DFT results

1. VPt8 (No. 139): WC (remark: doubtful: it includes the strain energy of another functional's geometry) enthalpy of formation -0.28 eV per atom
2. CuCl2, sheet, +2.4% uniaxial strain in its plane, at right angles to a shortest lattice vector: DFT (r2SCAN) (remark: doubtful) magnetization M 0.33 μ_B/atom
3. COSe (R3m), +4.5% biaxial strain in the (10-10) plane: rVV10 total energy per atom referenced to zero strain 5.504 meV per atom, avg. in-plane stress (+ = tension) 0.728 GPa
4. MgSn3N4 (Pm-3m): HISS+SOC bulk modulus 187 GPa
5. Mg2ZnAl (P1): DFT (PBEsol) calculated energy band gap 0.00 eV
6. Mn4Ru2Pd2CoNi3 (No. 107): DFT (PBEsol) volume 12.4 A^3/atom
7. Y2TiIr3 (No. 123): DFT (r2SCAN) density of states within about 0.2 eV of the Fermi energy 0.453 states/eV per atom, Voigt–Reuss–Hill shear modulus 64.73 GPa, aggregate Young's modulus Y (VRH) 171.5 GPa, c11 252.1 GPa, c12 93.75 GPa, c13 124.0 GPa
8. Fe3Co3Ni (No. 107), -2.4% biaxial strain in the (110) plane: DFT (PBEsol) volume 10.6 A^3/atom
9. hydrogen chloride (HCl) (No. 62), at 1.5 GPa: r2SCAN+rVV10 volume 15.7 A^3/atom; vs observed: HCl (Cmc21) at ambient pressure: volume 19.77 Å³/atom (diffraction)
10. Sn2ZrSe4Te2 (No. 164): rev-vdW-DF2 volume 27.7 A^3/atom
11. SrMg4O5 (No. 12): DFT (r2SCAN) mh* (harmonic average over directions) 0.988 mₑ
12. HgInGa4Se8 (No. 111): DFT (PBEsol) mass per unit volume 5.626 g/cm³, mean nearest-neighbor separation 2.494 Å, a-axis length 5.597 Å, ⟨d⟩ from the Hg site to its 4 NNs 2.657 Å
13. Ge2TeS3 (C2): DFT (r2SCAN) strong-absorption onset (α = 10 μm⁻¹) 2.490 eV, reflectance (589 nm) 25.78 %, refractive index at 589 nm 3.063, extinction coefficient k at 589 nm 0.016, refractive index at 193 nm 1.984, extinction coefficient k at 193 nm 1.547
14. Al2SeSCl2 (No. 6), -1.2% uniaxial strain along [010]: MN12-SX strong-absorption onset (α = 10 μm⁻¹) 5.611 eV, reflectance (589 nm) 11.14 %, refractive index at 589 nm 2.002, extinction coefficient k at 589 nm 0.000, refractive index at 193 nm 3.025, extinction coefficient k at 193 nm 0.572
15. Ti3Ru4Zn (No. 166): DFT (r2SCAN) lowest optical phonon frequency at Γ (imaginary shown as negative) 139.5 1/cm
16. HfSnS2Se2 (No. 10): r2SCAN+D3(BJ) enthalpy of formation -1.08 eV per atom
17. CdGeGa2O5 (P3m1): rev-vdW-DF2 enthalpy of formation -1.42 eV per atom
18. V3Cr4 (R-3), +1% uniaxial strain along [0001], other dimensions held: DFT (r2SCAN) mean nearest-neighbor separation 2.482 Å, distance from chromium to the closest atom in its first coordination shell 2.477 Å, d_max from Cr to its first coordination shell 2.528 Å
19. Ni2Cu4Al (R3m), -1.6% biaxial strain in the (0001) plane: EAM (force field) total energy per atom referenced to zero strain 4.599 meV per atom, avg. in-plane stress (+ = tension) -4.064 GPa
20. Ti2PtPdGa2 (P-6m2): DFT (PBEsol) volume 14.9 A^3/atom
21. C6H11NO5 (No. 1), +1.5% uniaxial strain along [010], other dimensions held: HSE06+D3(BJ) calculated minimum direct band gap 6.797 eV
22. Sc4AuAg2In (No. 166): DFT-LDA (remark: doubtful: it includes the strain energy of another functional's geometry) enthalpy of formation -0.50 eV per atom
23. ordered Mg0.6Hg0.2Zn0.2S (No. 160): DFT (PBEsol) enthalpy of formation -1.03 eV per atom
24. Hf2Ti2IrCu (No. 123): DFT (PBEsol) volume 16.5 A^3/atom
25. C4N5S3 (No. 2), at 2 GPa: r2SCAN+D3(BJ) d_max from S to its first coordination shell 1.720 Å, volume change -8.612 %
26. ordered W0.75Mo0.25Se2 (No. 187): HSE06+D3(BJ) calculated energy band gap 1.41 eV
27. 1T-niobium diselenide (No. 164), -1.2% uniaxial strain along [11-20]: r2SCAN+D3(BJ) calculated energy band gap 0.00 eV; vs observed: unstrained NbSe2 (P63/mmc): band gap 0 eV (a metal, no gap)
28. beryllium selenide (BeSe) (No. 164), on the lattice of BeS: DFT-LDA calculated energy band gap 2.17 eV; vs observed: unstrained BeSe (F-43m): band gap 4.2 eV
29. CaHfPb2O6 (No. 216): OFR2 enthalpy of formation -2.11 eV per atom
30. Mg4ZnCdSe6 (No. 5): DFT (r2SCAN) enthalpy of formation -1.15 eV per atom
31. Zr4FeCu3 (No. 47): MACE-MPA-0 (machine-learned potential) volume 17.1 A^3/atom
32. BaRuPF (P4/nmm), +1% uniaxial strain along [100]: MS-PBEl density of states within about 0.2 eV of the Fermi energy 0.269 states/eV per atom